First-principles data

MACE-MPA-0 (machine-learned potential) gives KNaMnF4 in No. 38 a cell volume per atom of 16.4 Å³ per atom. GGA-PBE gives 8H-zinc monosulfide (+2% uniaxial strain along [0001]) a cell volume per atom of 20.4 Å³ per atom. In the lab, unstrained ZnS (8-layer polytype, P63mc) shows a volume of 19.71 Å³/atom (diffraction). r²SCAN gives filled skutterudite LaOs4Sb12 (at 8 GPa) a cell volume per atom of 22.7 Å³ per atom. GGA-PBE gives O3-NaRuO2 a cell volume per atom of 11.1 Å³ per atom. Measurements on it find a volume of 10.84 Å³/atom (diffraction). MACE-MPA-0 (machine-learned potential) gives GeSi4C4Sn in No. 44 (-1% biaxial strain in the (001) plane) a cell volume per atom of 12.9 Å³ per atom. vdW-DF-cx gives WMoN2 in No. 25 (+0.75% uniaxial strain along [100]) a cell volume per atom of 10.2 Å³ per atom. GGA-PBEsol gives AsSbSeTe2 in No. 44 a cell volume per atom of 26.6 Å³ per atom. r²SCAN+rVV10 predicts that 1T-hafnium(IV) sulfide in No. 164 has a cell volume per atom of 22.4 Å³ per atom. GGA-PBEsol gives Ga3AlSb4 in R3m a cell volume per atom of 28.7 Å³ per atom. r²SCAN+rVV10 predicts that indium mononitride (InN) has a cell volume per atom of 15.5 Å³ per atom. When it is measured, the volume is 15.39 Å³/atom (diffraction). GGA-PBE gives Pb5SSe4 in No. 139 (-2.25% biaxial strain in the (110) plane) a cell volume per atom of 28.6 Å³ per atom. MEAM (force field) predicts that Co2Ni2Al3 in No. 166 has a cell volume per atom of 12.9 Å³ per atom. SevenNet-0 (machine-learned potential) predicts that Ge3S2Se in No. 139 has a cell volume per atom of 21.3 Å³ per atom. PET-OMAD-S (machine-learned potential) predicts that Mg3Cd4S2Se5 in No. 160 has a cell volume per atom of 26.3 Å³ per atom. PET-OMat-S (machine-learned potential) gives Mg8S5Se3 in P3m1 a cell volume per atom of 24.5 Å³ per atom. MACE-MPA-0 (machine-learned potential) gives IrPtNi2Si4 in No. 6 a cell volume per atom of 13.6 Å³ per atom. PET-MAD-S 1.6 (machine-learned potential) gives Li2InPb in No. 225 (+2% biaxial strain in the (001) plane) a cell volume per atom of 21.1 Å³ per atom. SevenNet-0+D3(BJ) (machine-learned potential) predicts that lanthanum scandium oxide (LaScO3) in No. 140 (at 5 GPa) has a cell volume per atom of 12.7 Å³ per atom. In experiments on LaScO3 (Pnma) at ambient pressure, the volume is 13.31 Å³/atom (diffraction). GFN1-xTB (tight binding) predicts that NiTi2S2Se2 in No. 8 (-2% uniaxial strain along [100]) (remark: doubtful: it relaxed to a cell whose proportions differ from the given one's by over 8%) has a cell volume per atom of 17.6 Å³ per atom. PBEsol+D3(BJ) predicts that LiInO2 in I41/amd (at 10 GPa) has a cell volume per atom of 10.0 Å³ per atom. PET-OMat-S (machine-learned potential) gives TiMoAlC in P-3m1 a cell volume per atom of 13.7 Å³ per atom. LDA gives NbMoReWS8 in No. 25 (+1% biaxial strain in the (010) plane) a cell volume per atom of 17.1 Å³ per atom. MACE-MPA-0 (machine-learned potential) predicts that NbMoAl6 in No. 187 has a cell volume per atom of 15.3 Å³ per atom. GGA-PBE gives WMoO6 in P4mm a cell volume per atom of 14.4 Å³ per atom.